First-principles data

rVV10 predicts that Al at the Sn position in trigonal SnNbS2Se2 in P-3m1 (on 1 of 4 sublattice sites) has a density of states within about 0.4 eV of the Fermi level of 0.363 states/eV per atom. r²SCAN gives 3R-silver indium oxide a volume of 14.8 Å³ per atom. In experiments on AgInO2 (R-3m), the volume is 14.63 Å³/atom (diffraction). PBEsol predicts that a (100)-oriented tetragonal MnAuCs2Br6 surface in I4/mmm (thickness t = 15.4 Å) has an electron affinity of 5.11 eV. HSE06 predicts that orthorhombic Co3MnB2 in Fmm2 (remark: doubtful: it includes the strain energy of another functional's geometry) has a formation energy of -0.17 eV per atom. LDA gives Zr at the vanadium position in kagome-staircase nickel orthovanadate (on 1 of 4 sublattice sites) a net spin moment of the cell of 11 μB and a largest spin moment on one atom of 1.438 μB. SOGGA predicts that a (110)-oriented monoclinic Sn5Pd2La4 surface in C2/m (thickness t = 8.6 Å) (remark: doubtful: it includes the strain energy of another functional's geometry) has a surface energy of 1.22 J/m². PBEsol predicts that a (010)-oriented monoclinic Sr6GeN2 surface in C2/m (thickness t = 10.5 Å) has a work function of 2.53 eV. r²SCAN gives a (100)-oriented orthorhombic YGe3 surface in Cmcm (thickness t = 10.0 Å) a surface energy of 1.26 J/m². r²SCAN gives monoclinic In3YLa2Se6 in C2/m a volume of 30.8 Å³ per atom. PBEsol gives rhombohedral GaFe4Ge3 in R3 a lattice constant a of 6.483 Å and a lattice constant c of 8.065 Å. r²SCAN gives trigonal Ce2N2Se in P-3m1 a computed band gap of 1.10 eV. HSE12s gives Cd at the Al position (next to 4 Co and 4 Ni) in orthorhombic Al4Ni3Co in Pmmm (on 1 of 16 sublattice sites) a density of states within about 0.4 eV of the Fermi level of 0.314 states/eV per atom.